LDA gives Mg substituting for Nb in LiNbO2 (space group P63/mmc) (1 in 8) a calculated maximum bandgap in the neighbourhood of the Fermi energy of 0.259 eV and a calculated energy of the lowest unoccupied state relative to the highest occupied state of 0.000 eV. HSEsol predicts that S incorporated on the Te sublattice in SnGa2Te (space group I-42d) (site fraction 1/10) has a calculated maximum bandgap in the neighbourhood of the Fermi energy of 0.777 eV and a calculated energy of the lowest unoccupied state relative to the highest occupied state of 0.777 eV. In the lab, Cu3PSe4 (Pmn21) shows an optical gap of 1.4 eV (at room temperature, by diffuse reflectance, on a powder). HSE06 gives C incorporated on the Se sublattice (site 2 of 3) in enargite-type Cu3PSe4 (site fraction 1/16) a calculated maximum bandgap in the neighbourhood of the Fermi energy of 0.605 eV and a calculated energy of the lowest unoccupied state relative to the highest occupied state of 0.059 eV. In the lab, undoped CaSiN2 (orthorhombic, Pbca) shows an optical gap of 4.16 eV (approximate value, diffuse reflection spectrum). DD-r2SCANH predicts that Ge substituting for Si in CaSiN2 (space group I-42d) (1 in 16) has a calculated maximum bandgap in the neighbourhood of the Fermi energy of 6.188 eV and a calculated energy of the lowest unoccupied state relative to the highest occupied state of 6.188 eV. HSE12 predicts that GaZn3ScO6 (space group R3m) has a calculated maximum bandgap in the neighbourhood of the Fermi energy of 3.914 eV and a calculated energy of the lowest unoccupied state relative to the highest occupied state of 3.914 eV. In the lab, undoped TiMgO3 (R-3) shows a band gap of 3.7 eV (298 K). HLE17 gives Cd incorporated on the Ti sublattice in geikielite (TiMgO3) (space group R-3) (25% Cd doping) a calculated maximum bandgap in the neighbourhood of the Fermi energy of 2.249 eV and a calculated energy of the lowest unoccupied state relative to the highest occupied state of 0.643 eV. r2SCAN+D3(BJ) predicts that Se incorporated on the N sublattice (site 2 of 4) in InSc4Y3N8 (space group P-4m2) (site fraction 1/16) has a calculated maximum bandgap in the neighbourhood of the Fermi energy of 0.630 eV and a calculated energy of the lowest unoccupied state relative to the highest occupied state of 0.000 eV. HSE06 predicts that SnAg3Y3Se8 (space group R-3m) has a calculated maximum bandgap in the neighbourhood of the Fermi energy of 0.698 eV and a calculated energy of the lowest unoccupied state relative to the highest occupied state of 0.478 eV. LDA gives the neutral Ca vacancy in double perovskite CaHe2ZrF6 (40-atom host supercell) (remark: doubtful: the cell's symmetry or starting geometry may have kept it from a lower structure) a calculated maximum bandgap in the neighbourhood of the Fermi energy of 6.667 eV and a calculated energy of the lowest unoccupied state relative to the highest occupied state of 0.000 eV. HSE06+D3(BJ) predicts that the neutral S vacancy (site 5 of 5) in Ti4HfS10 (space group P-3m1) (45-atom host supercell) has a calculated maximum bandgap in the neighbourhood of the Fermi energy of 0.480 eV and a calculated energy of the lowest unoccupied state relative to the highest occupied state of 0.045 eV. HSE06 predicts that Sb incorporated on the Bi sublattice in BiTlLiCs (space group R3m) (site fraction 1/8) has a calculated maximum bandgap in the neighbourhood of the Fermi energy of 0.706 eV and a calculated energy of the lowest unoccupied state relative to the highest occupied state of 0.706 eV. r2SCAN+rVV10 gives Al incorporated on the Ni sublattice (site 1 of 3) in Ni5Mg3O8 (space group R-3m) (site fraction 1/10) (remark: not the ground state) a calculated maximum bandgap in the neighbourhood of the Fermi energy of 1.577 eV and a calculated energy of the lowest unoccupied state relative to the highest occupied state of 0.000 eV.